First-principles data

| crystal | symmetry | case | functional | remark | result | experiment |
|---|---|---|---|---|---|---|
| CrInO3 | R3c, #161 | - | HSE06 hybrid DFT | - | theoretical lowest direct bandgap 3.84 eV; theoretical E_gap with SO coupling 3.43 eV | - |
| Ti3CO | C2/c, #15 | (110) facet | r2SCAN meta-GGA | - | surface formation energy 1.83 J/m^2 | - |
| ilmenite iron titanium trioxide | R-3, #148 | (0001) facet | the study of adsorption in HSE06+D4 (starting from r2SCAN's structures) | - | E_ads of OH (HSE06+D4) -0.16 eV | - |
| Rh3Lu2Ge | R-3m, #166 | - | r2SCAN meta-GGA | - | bulk elastic modulus 159 GPa | - |
| Cd4Cu7Ge | P-1, #2 | - | r2SCAN meta-GGA | - | bulk elastic modulus 108 GPa | - |
| ZrAg2Se3 | C2/m, #12 | - | r2SCAN meta-GGA | - | density 6.25 g cm⁻³; ΔE vs. competing phases 35 meV/atom; E_coh 3.99 eV/atom | - |
| ottemannite ditin trisulfide | Pnma, #62 | (001) facet | r2SCAN+rVV10 | - | surface formation energy 0.22 J/m^2 | - |
| ZnPd3Sr4 | Pmm2, #25 | - | r2SCAN+rVV10 | - | volume per atom 27.8 Å3/atom | - |
| RbHgNO3Cl2 | P63/mmc, #194 | - | r2SCAN+rVV10, averaged at 300 K | or more | ⟨m_h*⟩ 50.00 m₀ | - |
| cubic BiAuCa | - | - | r2SCAN+rVV10 | - | volume per atom 27.0 Å3/atom | volume 26.80 Å³/atom (diffraction) |
| Ga2Nb3 | P4/mbm, #127 | - | r2SCAN meta-GGA | - | volume per atom 16.8 Å3/atom | volume 16.77 Å³/atom (diffraction) |
| Cu3SbTe3 | R-3, #148 | - | r2SCAN+rVV10 | - | volume per atom 24.2 Å3/atom | - |